Simulation summary

[PBEsol] Hg₂Zn₅S₅Se₂ in R3m, +1.6% biaxial strain in the (0001) plane: hole mass (harmonic mean over directions) = 0.262 m_e, energy relative to the unstrained cell = 3.887 meV/atom, mean in-plane stress, positive in tension = 1.846 GPa
[TPSS] LiS in P63/mmc, +1.5% biaxial strain in the (0001) plane: hole mass (harmonic mean over directions) = 0.908 m_e
[LAK] Na₂ScBiSe₂S₂ in P2/m, +1% biaxial strain in the (001) plane: hole mass (harmonic mean over directions) = 0.456 m_e, median energy of the optical transitions = 4.850 eV
[PBEsol] Li3Y3Pd2PtSi3 in Cc: hole mass (harmonic mean over directions) = 0.291 m_e, energy relative to the Imm2 order = 0.010 meV/atom
[LDA] CaAl₂S₄ in I422 (remark: doubtful): hole mass (harmonic mean over directions) = 1.080 m_e
[PBEsol] ordered Hf₀.₇₅Zr₀.₂₅O₂ in P-4m2, -2% biaxial strain in the (001) plane: hole mass (harmonic mean over directions) = 1.142 m_e, energy relative to the unstrained cell = 17.60 meV/atom, mean in-plane stress, positive in tension = -12.90 GPa
[LDA] Sr4PbTe5 in I4/mmm (remark: doubtful): hole mass (harmonic mean over directions) = 0.188 m_e
[vdW-DF3-opt2] BaSr₃O₃ in Imm2 (remark: doubtful: the gap is so narrow that the bands may be inverted): hole mass (harmonic mean over directions) = 0.493 m_e
[LDA] WSe₂ in P-6m2 (remark: doubtful): hole mass (harmonic mean over directions) = 0.613 m_e [measured: WSe2 (monolayer, P63/mmc): hole mass = 0.45 m_e (monolayer, temperature dependence of Shubnikov-de Haas oscillation amplitude)]
[r2SCAN+D3(BJ)] RuO₄ in C2/c (remark: doubtful): hole mass (harmonic mean over directions) = 4.442 m_e
[PBEsol] chalcopyrite-type ZnSiP₂, -1.6% biaxial strain in the (001) plane: hole mass (harmonic mean over directions) = 0.296 m_e, energy relative to the unstrained cell = 4.553 meV/atom, mean in-plane stress, positive in tension = -2.415 GPa [measured: unstrained ZnSiP2 (I-42d): hole mass = 0.4 m_e (300 K, Hall effect)]
[LDA] TlAt in Fm-3m: hole mass (harmonic mean over directions) = 0.331 m_e, shear modulus (Hill average) = 8.70 GPa, Young's modulus (Hill average) = 23.04 GPa, elastic constant C11 = 57.59 GPa, elastic constant C12 = 3.88 GPa
[HLE16] Ca3Sc4O9 in R3 (remark: doubtful): hole mass (harmonic mean over directions) = 1.856 m_e
[PBEsol] Bi₂Si₃O₉ in P6₃/m, +1.2% uniaxial strain along [1-100]: hole mass (harmonic mean over directions) = 1.999 m_e, energy relative to the unstrained cell = 0.627 meV/atom, uniaxial stress, positive in tension = 1.403 GPa
[rVV10] C₃H₅N₃O₈ in Cmc2₁, -1.5% biaxial strain in the (001) plane, other dimensions held (remark: doubtful): hole mass (harmonic mean over directions) = 7.294 m_e
[r2SCAN] ScAl3C3 in P63/mmc (remark: doubtful: the gap is so narrow that the bands may be inverted): hole mass (harmonic mean over directions) = 0.328 m_e
[PBEsol+D3(BJ)] CB4Cl6O in R3m, +4.5% shear strain between [0001] and [11-20] (remark: doubtful): hole mass (harmonic mean over directions) = 4.146 m_e
[r2SCAN+D4] CH₆N₄O₄ in P2₁/c, at 4 GPa (remark: doubtful): hole mass (harmonic mean over directions) = 2.029 m_e
[PBEsol] Mg₂Si₂SbPAs₂ in C2: hole mass (harmonic mean over directions) = 0.231 m_e
[PBEsol] In₂Al₅P₆As in R3m, +1.5% biaxial strain in the (11-20) plane, other dimensions held: hole mass (harmonic mean over directions) = 0.307 m_e, energy relative to the unstrained cell = 5.595 meV/atom, mean in-plane stress, positive in tension = 2.651 GPa
[r2SCAN+rVV10] wolframite-type MgMoO₄ (remark: doubtful): hole mass (harmonic mean over directions) = 2.945 m_e
[PBEsol] Li₂Lu₂Pd₂SnSi in R3m: hole mass (harmonic mean over directions) = 0.243 m_e, shear modulus (Hill average) = 50.16 GPa, Young's modulus (Hill average) = 129.4 GPa, elastic constant C11 = 184.0 GPa, elastic constant C12 = 70.21 GPa
[PBEsol] Al₂SSe₂ in Cc, +1% uniaxial strain along [001], other dimensions held: hole mass (harmonic mean over directions) = 0.781 m_e, energy relative to the unstrained cell = 0.503 meV/atom, uniaxial stress, positive in tension = 0.762 GPa
[PBEsol] rhombohedral Lu6MoO12 in R-3, -3% uniaxial strain along [0001], other dimensions held: hole mass (harmonic mean over directions) = 1.997 m_e, energy relative to the unstrained cell = 11.37 meV/atom, uniaxial stress, positive in tension = -9.365 GPa